Computed values

Crystal, Symmetry, Case, Functional, Remark, Result, experiment
YNiSi3, Cmmm, -, LAK, -, unit cell dimension a 3.940 Å; cell parameter along the b axis 21.064 Å; lattice parameter c 3.978 Å, "a = 3.93, b = 21.021, c = 3.96 Å (single crystal, single-crystal X-ray diffraction, on the paper's own axes)"
InF3, R-3c, -, GGA-PBE, -, unit cell dimension a 5.586 Å; lattice parameter c 14.566 Å, "a = 5.41, c = 14.377 Å (diffraction)"
hexagonal LaBr3, -, on the r2SCAN+rVV10 structure, PBEsol-1/2, -, calculated bandgap 4.53 eV, band gap = 5.3 eV
TaGa3Ca3Si2O14, P321, -, BLYP, -, formation energy from the elements -2.74 eV per atom, -
B1 LaS, -, -, GGA-PBEsol, -, ω_TO(Γ) 268 1/cm, -
YbPO4, I41/amd, -, HSE06+D3, -, formation energy from the elements -3.12 eV per atom, "formation enthalpy = -1937 kJ/mol (powder, 298 K, oxide-melt drop solution calorimetry)"
FeCuSe2, P-42m, -, r²SCAN, -, calculated bandgap 0.70 eV, -
K2SiO3, P21/c, -, vdW-DF3-opt2, -, cell volume per atom 16.6 Å3/atom, volume = 16.80 Å³/atom (diffraction)
TbPO4, I41/amd, -, vdW-DF2, -, formation energy from the elements -3.18 eV per atom, "formation enthalpy = -1969 kJ/mol, or -3.401 eV/atom (powder, 298.15 K, oxide-melt solution calorimetry)"
Zr2Ga, I4/mcm, -, revPBE+D3, -, cell volume per atom 19.4 Å3/atom, volume = 20.39 Å³/atom (diffraction)
Au2Y, I4/mmm, -, r2SCAN+rVV10, -, formation energy from the elements -0.91 eV per atom, formation enthalpy = -253.8 kJ/mol (high-temperature direct synthesis calorimetry)
claudetite (As2O3), P21/c, -, RPBE, it relaxed far from the starting structure, unit cell dimension a 4.823 Å; cell parameter along the b axis 16.298 Å; lattice parameter c 7.586 Å; angle between the a and c axes 126.84 °, "a = 4.546, b = 13.001 Å (X-ray diffraction, on the paper's own axes)"
pyrite-type SiAs2, Pa-3, -, r²SCAN, -, unit cell dimension a 6.057 Å, a = 6.023 Å (diffraction)
NiCeC2, Amm2, -, r²SCAN, -, unit cell dimension a 3.870 Å; cell parameter along the b axis 4.506 Å; lattice parameter c 6.047 Å, "a = 3.875, b = 4.548, c = 6.16 Å (orthorhombic NiCeC2-type, 300 K, Amm2 setting, powder XRD, on the paper's own axes)"
InO3H3, R-3, on the r2SCAN structure, "r2SCAN with independent particles and HSE06's gap, where absorption reaches 1 per μm", "by direct transitions alone, 0.65 eV above the indirect gap", calculated optical gap 5.28 eV, "InO3H3 (cubic, Im-3): band gap = 4.99 eV (powder, UV-vis diffuse reflectance)"
δ-Er2S3, P21/m, -, OFR2, 4f levels left out, calculated smallest valence-to-conduction band separation at the same k-point 1.50 eV, "band gap = 2.58 eV (monoclinic, single crystal)"